DFT results

Q: What does PBE0@PBE give for yttrium tantalate (YTaO₄) (P2₁, No. 4)?
A: The computed VBM–CBM gap is 5.76 eV.
Experiment gives YTaO4 (phase not stated) an optical gap of 5.1 eV (absorbance spectrum).

Task: estimate the DFT (LDA) result for SnGeSiN₄ (010) (P2₁/m, No. 11) (4.7 Å film) (remark: doubtful: the gap is so narrow that the bands may be crossed or inverted).
Answer: computed VBM–CBM gap 0.10 eV

Task: estimate the DFT-PBEsol result for hexagonal cesium cadmium bromide.
Answer: computed VBM–CBM gap 2.85 eV
As measured, it has an optical gap of 4.1 eV (experimental value quoted from earlier work).

Q: What does PW91 give for the (010) surface of copper dialuminide (CuAl₂) (Cmmm, No. 65) (11.6 Å film)?
A: The computed VBM–CBM gap is 0.00 eV.
As measured, bulk CuAl2 (CuAl2 type, I4/mcm) has a band gap of 0 eV (a metal, no gap).

Task: estimate the DFT (r2SCAN) result for the (100) surface of rutile (titanium dioxide) (9.2 Å film).
Answer: computed VBM–CBM gap 2.77 eV
Measurements on bulk TiO2 (rutile, P42/mnm) find a band gap of 3.0 eV (direct).

Q: What does DFT (LDA) give for a slab cut parallel to the (001) plane of titanium (Ti) (about 12 Å thick)?
A: The computed VBM–CBM gap is 0.00 eV.

Task: estimate the DFT-PBEsol result for the (11-20) surface of NiAl (R-3m) (9.5 Å film).
Answer: computed VBM–CBM gap 0.00 eV
Experiment gives bulk NiAl (CsCl structure, Pm-3m) a band gap of 0 eV (metallic, no gap).

Task: estimate the DFT-PBEsol result for BaPb (P2₁/m, No. 11).
Answer: computed VBM–CBM gap 0.00 eV

Task: estimate the DFT-PBE result for CaMgH₄ (P2₁/m, No. 11).
Answer: computed VBM–CBM gap 2.36 eV

Task: estimate the DFT-PBE result for a free-standing 2D crystal of Ga₂SeS.
Answer: computed VBM–CBM gap 2.02 eV

Q: What does DFT-PBEsol give for the (11-20) surface of AlB4As5 (R3m) (7.0 Å film)?
A: The computed VBM–CBM gap is 0.45 eV.

Q: What does hybrid DFT (HSE06) give for Sn₈Se₅S₃ (Cm, No. 8)?
A: The computed VBM–CBM gap is 1.13 eV.